First-principles data

Within r²SCAN+D3(BJ), triclinic ScICl (#1) ((001)-plane biaxial strain: -0.75%) is found to have a cell parameter a of 7.426 Å, a cell parameter along the b axis of 7.534 Å, a c-axis length of 7.841 Å, a theoretical density of 3.963 g/cm3, an average nearest-neighbor distance of 2.683 Å and a distance from chlorine to the closest atom in its first coordination shell of 2.542 Å. hexagonal RhCu7 (#187) (at a pressure of 7.5 GPa) was studied in r2SCAN meta-GGA, where its cell parameter a equals 4.007 Å, its c-axis length equals 7.165 Å, its theoretical density equals 9.131 g/cm3, its average nearest-neighbor distance equals 2.324 Å, its distance from copper to the closest atom in its first coordination shell equals 2.313 Å and its longest center-to-vertex distance in the Cu coordination polyhedron equals 2.619 Å. tetragonal ZrNbSi2Bi2 (#99) was studied in r2SCAN meta-GGA, where its cell parameter a equals 3.770 Å, its c-axis length equals 8.677 Å, its theoretical density equals 8.864 g/cm3, its average nearest-neighbor distance equals 2.794 Å, its distance from silicon to the closest atom in its first coordination shell equals 2.666 Å and its longest center-to-vertex distance in the Si coordination polyhedron equals 2.808 Å. tetragonal MnCoGe (#107) was studied in DFT (PBEsol), where its cell parameter a equals 2.807 Å, its c-axis length equals 8.839 Å, its theoretical density equals 8.893 g/cm3 and its average nearest-neighbor distance equals 2.436 Å. tetragonal Pb4SSe2Te (#123) was studied in DFT (PBEsol), where its cell parameter a equals 4.351 Å, its c-axis length equals 12.29 Å, its theoretical density equals 8.184 g/cm3 and its average nearest-neighbor distance equals 3.001 Å. monoclinic Ti3Co2PtSi3 (#8) was studied in r2SCAN meta-GGA, where its cell parameter a equals 13.09 Å, its cell parameter along the b axis equals 3.854 Å, its c-axis length equals 5.361 Å, its theoretical density equals 6.768 g/cm3, its average nearest-neighbor distance equals 2.361 Å and its β (conventional cell) equals 101.0 degrees. Within r2SCAN meta-GGA, Y6AgIn5 (Cmmm) (-0.8% uniaxial strain along [001]) is found to have a cell parameter a of 5.321 Å, a cell parameter along the b axis of 15.98 Å, a c-axis length of 7.369 Å, a theoretical density of 6.444 g/cm3, an average nearest-neighbor distance of 3.202 Å and a distance from yttrium to the closest atom in its first coordination shell of 3.177 Å. Within r2SCAN meta-GGA, orthorhombic PdCuAsSeS (#36) is found to have a cell parameter a of 3.844 Å, a cell parameter along the b axis of 16.19 Å, a c-axis length of 5.989 Å, a theoretical density of 6.345 g/cm3 and an average nearest-neighbor distance of 2.326 Å. AlB2-type ZrB2 (under uniaxial strain of -2% in the [1-100] direction) was studied in r2SCAN meta-GGA, where its cell parameter a equals 3.120 Å, its c-axis length equals 3.571 Å, its theoretical density equals 6.159 g/cm3, its average nearest-neighbor distance equals 2.037 Å, its distance from boron to the closest atom in its first coordination shell equals 1.789 Å and its longest center-to-vertex distance in the B coordination polyhedron equals 1.822 Å. As measured, unstrained ZrB2 (P6/mmm) has a = 3.169, c = 3.53 Å and a density of 6.1 g/cm³ (theoretical density). Within r2SCAN meta-GGA, Au5Zn3 (P4/mmm) (+0.5% biaxial strain in the (001) plane) is found to have a cell parameter a of 3.254 Å, a c-axis length of 12.21 Å, a theoretical density of 15.17 g/cm3, an average nearest-neighbor distance of 2.699 Å, a distance from gold to the closest atom in its first coordination shell of 2.678 Å and a longest center-to-vertex distance in the Au coordination polyhedron of 3.254 Å. Within HSE06 hybrid DFT, tetragonal Cd4SSe2Te (#115) (under uniaxial strain of -0.5% in the [001] direction) is found to have a cell parameter a of 4.394 Å, a c-axis length of 12.23 Å, a theoretical density of 5.394 g/cm3, an average nearest-neighbor distance of 2.652 Å, a distance from cadmium to the closest atom in its first coordination shell of 2.582 Å and a longest center-to-vertex distance in the Cd coordination polyhedron of 2.802 Å. monoclinic C16H12S2 (#4) was studied in HSE06+D3, where its cell parameter a equals 9.020 Å, its cell parameter along the b axis equals 6.050 Å, its c-axis length equals 11.68 Å, its theoretical density equals 1.401 g/cm3, its average nearest-neighbor distance equals 1.199 Å and its β (conventional cell) equals 93.48 degrees. Within DFT (PBEsol), tetragonal U3Si2C2 (#139) is found to have a cell parameter a of 3.606 Å, a c-axis length of 16.52 Å, a theoretical density of 12.28 g/cm3 and an average nearest-neighbor distance of 2.105 Å. Experiment gives U3Si2C2 (I4/mmm) a = 3.574, c = 18.882 Å (single crystal, X-ray diffraction). Within DFT (PBEsol), tetragonal CaMnAsH (#129) (at a pressure of 5 GPa) is found to have a cell parameter a of 3.745 Å, a c-axis length of 7.816 Å, a theoretical density of 5.179 g/cm3, an average nearest-neighbor distance of 2.278 Å, a distance from arsenic to the closest atom in its first coordination shell of 2.365 Å and a longest center-to-vertex distance in the As coordination polyhedron of 2.365 Å. Within rVV10, triclinic C52H32N6 (#2) (at a pressure of 1 GPa) (remark: doubtful) is found to have a cell parameter a of 8.001 Å, a c-axis length of 14.40 Å and a ΔV/V0 of -5.907 %. When C52H32N6 (P-1) is measured, a = 8.654, b = 8.868, c = 14.316 Å (single crystal, 295 K, single-crystal X-ray diffraction, on the paper's own axes). Within DFT (PBEsol), a two-dimensional (2D) nanosheet of Ga4TeSeS2 (uniaxial Δa/a0 = +1.5%, with a the shortest lattice vector) is found to have a cell parameter a of 3.811 Å, a cell parameter along the b axis of 6.433 Å, an average nearest-neighbor distance of 2.410 Å, a separation of the outermost nuclei along the surface normal of 5.017 Å, a distance from tellurium to the closest atom in its first coordination shell of 2.618 Å and a longest center-to-vertex distance in the Te coordination polyhedron of 2.629 Å.